First-principles data

At the r²SCAN level, Ba2YAu5S6 in C2/m shows a wavenumber of the lowest-lying optical phonon at the Brillouin zone centre (negative if imaginary) of 18.48 1/cm.
According to r²SCAN, platinum digermanide (PtGe2) in Pnnm (uniaxial [001] strain of +2.4%) has a density of states within about 0.2 eV of the Fermi energy of 0.398 states/eV per atom, an elastic strain energy of 1.920 meV/atom and a σ (uniaxial, tension positive) of 1.083 GPa.
According to HSE, MoW2Ta2N5 in P3m1 (uniaxial [0001] strain of +0.8%) has a calculated VBM–CBM gap of 0.00 eV.
When unstrained HfO2 (phase not stated) is measured, the thermal conductivity is 1.73 W/(m K) (ceramic, density 9.0 g/cm3). According to GGA-PBEsol, HfO2 in Pca21 (-2% biaxial strain in the (100) plane) has a wavenumber of the lowest-lying optical phonon at the Brillouin zone centre (negative if imaginary) of 129.3 1/cm, an average lattice thermal conductivity at 300 K of 13.71 W/m-K and an isotopically pure lattice thermal conductivity κ_pure at 300 K, averaged over x, y and z of 13.76 W/m-K.
According to DFT-LDA, LaRhNiZn in R3m has an E_form of -0.44 eV atom⁻¹.
Measurements on GeO2 (P42/mnm) find a volume of 9.20 Å³/atom (diffraction). According to rigid-ion Morse (force field), germanium dioxide (GeO2) in I41/amd has a mean atomic volume of 10.2 Å3/atom.
According to MVS, Ba2PdLi in R3m (on the lattice of Ba2NiLi) has a density of states within about 0.2 eV of the Fermi energy of 0.959 states/eV per atom and a mean Fermi speed of 2.778 10⁵ m/s.
According to mBEEF, ordered Mo0.25W0.75N in Amm2 has a calculated VBM–CBM gap of 0.00 eV.
At the MACE-MPA-0 (machine-learned potential) level, TiMn2Ga in Fm-3m (-2.4% biaxial strain in the (001) plane) shows a wavenumber of the lowest-lying optical phonon at the Brillouin zone centre (negative if imaginary) of 190.5 1/cm.
At the GGA-PBEsol level, Cd2HgS3 in I-4m2 (remark: without LO-TO splitting) shows a highest optical phonon frequency at Γ of 282 1/cm.
According to PET-OMat-S (machine-learned potential), Ca6Ni3Pd2Rh in Immm has a B_0 of 55 GPa.
At the HSE level, TiLa2BaO6 in R3 shows a calculated E_g^dir of 5.116 eV.